First-principles data

With r2SCAN+D3(BJ), we obtain for a freestanding sheet of Ga2TeSe (two layers, parallel, Te over Se) a lattice parameter a of 3.914 Å, a mean nearest-neighbour (NN) spacing of 2.497 Å, a thickness between the outermost atoms of 13.80 Å and a spacing d between monolayer centers in the bilayer of 8.954 Å. With PBE+D3(BJ), we obtain for a freestanding sheet of NbSeTe (two layers, parallel, Se over a hollow) a lattice parameter a of 3.523 Å, a mean nearest-neighbour (NN) spacing of 2.658 Å, a thickness between the outermost atoms of 10.03 Å and a spacing d between monolayer centers in the bilayer of 6.510 Å. With PBE, we obtain for HfTaN2 (space group No. 187) a lattice parameter a of 3.043 Å, a c-axis lattice parameter of 5.573 Å, a crystal density of 14.40 g/cm³, a mean nearest-neighbour (NN) spacing of 2.228 Å and an avg. distance from Hf to its 6 NNs of 2.271 Å. With PBE+D3(BJ), we obtain for a freestanding sheet of Sb2Se2Te (two layers, turned 180°, Se over Se) a lattice parameter a of 4.084 Å, a mean nearest-neighbour (NN) spacing of 2.906 Å, a thickness between the outermost atoms of 16.77 Å and a spacing d between monolayer centers in the bilayer of 9.792 Å. With PBE+D3(BJ), we obtain for a sheet of In2TeSe (two layers, turned 180°, Se over In) a lattice parameter a of 4.159 Å, a mean nearest-neighbour (NN) spacing of 2.747 Å, a thickness between the outermost atoms of 14.07 Å and a spacing d between monolayer centers in the bilayer of 8.591 Å. Calculations on a sheet of InS (two layers, turned 180°, S over S) with PBE+D3(BJ) yield a lattice parameter a of 3.857 Å, a mean nearest-neighbour (NN) spacing of 2.529 Å, a thickness between the outermost atoms of 13.98 Å and a spacing d between monolayer centers in the bilayer of 8.794 Å. With PBE, we obtain for tetragonal WSi2 a lattice parameter a of 3.229 Å, a c-axis lattice parameter of 7.868 Å, a crystal density of 9.717 g/cm³, a mean nearest-neighbour (NN) spacing of 2.612 Å and an avg. distance from Si to its 10 NNs of 2.632 Å. As measured, it has a = 3.21, c = 7.88 Å (tetragonal) and a density of 9.87 g/cm³ (tetragonal, theoretical density). With PBE, we obtain for InAlO3 (space group No. 161) a lattice parameter a of 5.199 Å, a c-axis lattice parameter of 13.52 Å, a crystal density of 5.977 g/cm³, a mean nearest-neighbour (NN) spacing of 1.951 Å and an avg. distance from Al to its 6 NNs of 1.960 Å. With PBEsol, we obtain for In3GaP4 (space group No. 160) a lattice parameter a of 4.076 Å, a c-axis lattice parameter of 40.03 Å, a crystal density of 4.653 g/cm³, a mean nearest-neighbour (NN) spacing of 2.469 Å and an avg. distance from P to its 4 NNs of 2.499 Å. Calculations on ScTaRu2 (space group No. 225) with PBEsol yield a lattice parameter a of 6.288 Å, a crystal density of 11.44 g/cm³, a mean nearest-neighbour (NN) spacing of 2.723 Å and an avg. distance from Ta to its 8 NNs of 2.723 Å. With rev-vdW-DF2, we obtain for a freestanding sheet of HgGeSe2 (two layers, turned 180°, Se over Hg) a lattice parameter a of 4.122 Å, a mean nearest-neighbour (NN) spacing of 2.624 Å, a thickness between the outermost atoms of 12.74 Å and a spacing d between monolayer centers in the bilayer of 7.864 Å. Calculations on a freestanding sheet of ZnAl2S4 (two layers, parallel, S over a deeper S) with PBE+D3(BJ) yield a lattice parameter a of 3.629 Å, a mean nearest-neighbour (NN) spacing of 2.280 Å, a thickness between the outermost atoms of 20.85 Å and a spacing d between monolayer centers in the bilayer of 11.84 Å. Calculations on a freestanding sheet of SrPbPI with rev-vdW-DF2 yield a lattice parameter a of 4.276 Å, a mean nearest-neighbour (NN) spacing of 2.993 Å and a thickness between the outermost atoms of 5.301 Å. With rev-vdW-DF2, we obtain for a freestanding sheet of MoTe2 (two layers, turned 180°, Te over Mo) a lattice parameter a of 3.532 Å, a mean nearest-neighbour (NN) spacing of 2.729 Å, a thickness between the outermost atoms of 10.66 Å and a spacing d between monolayer centers in the bilayer of 7.035 Å. Calculations on a freestanding sheet of GaS (two layers, turned 180°, S over S) with PBE+D3(BJ) yield a lattice parameter a of 3.603 Å, a mean nearest-neighbour (NN) spacing of 2.356 Å, a thickness between the outermost atoms of 13.01 Å and a spacing d between monolayer centers in the bilayer of 8.343 Å. With PBE, we obtain for Bi2O2Te (space group No. 139) a lattice parameter a of 4.020 Å, a c-axis lattice parameter of 12.89 Å, a crystal density of 9.203 g/cm³, a mean nearest-neighbour (NN) spacing of 2.584 Å and an avg. distance from Te to its 22 NNs of 3.778 Å. Experiment gives it a = 3.98, c = 12.7 Å (tetragonal layered). Calculations on a freestanding sheet of CrPI (two layers, turned 180°, P over Cr) with rev-vdW-DF2 yield a lattice parameter a of 3.553 Å, a mean nearest-neighbour (NN) spacing of 2.503 Å, a thickness between the outermost atoms of 9.217 Å and a spacing d between monolayer centers in the bilayer of 6.141 Å. Calculations on NbMoS4 (space group Cm) with r2SCAN+D3(BJ) yield a lattice parameter a of 12.16 Å, a b lattice parameter of 3.260 Å, a c-axis lattice parameter of 5.660 Å, a crystal density of 4.751 g/cm³, a mean nearest-neighbour (NN) spacing of 2.419 Å and a conventional unit cell angle β of 99.05 deg. With rev-vdW-DF2, we obtain for a freestanding sheet of GeSc2Se2Te2 (two layers, parallel, Se over Ge) a lattice parameter a of 3.967 Å, a mean nearest-neighbour (NN) spacing of 2.721 Å, a thickness between the outermost atoms of 24.85 Å and a spacing d between monolayer centers in the bilayer of 14.03 Å. With PBEsol, we obtain for AgGaSeTe (space group P3m1) a lattice parameter a of 3.839 Å, a c-axis lattice parameter of 6.869 Å, a crystal density of 7.277 g/cm³, a mean nearest-neighbour (NN) spacing of 2.753 Å and an avg. distance from Se to its 6 NNs of 2.739 Å. Calculations on ScAlN2 (space group C2/m) with PBEsol yield a lattice parameter a of 10.03 Å, a b lattice parameter of 3.024 Å, a c-axis lattice parameter of 5.265 Å, a crystal density of 4.212 g/cm³, a mean nearest-neighbour (NN) spacing of 2.094 Å and a conventional unit cell angle β of 99.47 deg. With PBE+D3(BJ), we obtain for a freestanding sheet of TaS2 (two layers, turned 180°, S over S) a lattice parameter a of 3.307 Å, a mean nearest-neighbour (NN) spacing of 2.469 Å, a thickness between the outermost atoms of 9.627 Å and a spacing d between monolayer centers in the bilayer of 6.489 Å. With r2SCAN, we obtain for W2Re (space group No. 69) a lattice parameter a of 3.143 Å, a b lattice parameter of 4.459 Å, a c-axis lattice parameter of 13.34 Å, a crystal density of 19.68 g/cm³, a mean nearest-neighbour (NN) spacing of 2.712 Å and an avg. distance from W to its 8 NNs of 2.727 Å. Calculations on a sheet of GeSSe (two layers, turned 180°, Se over S) with PBE+D3(BJ) yield a lattice parameter a of 3.498 Å, a mean nearest-neighbour (NN) spacing of 2.478 Å, a thickness between the outermost atoms of 9.521 Å and a spacing d between monolayer centers in the bilayer of 6.601 Å.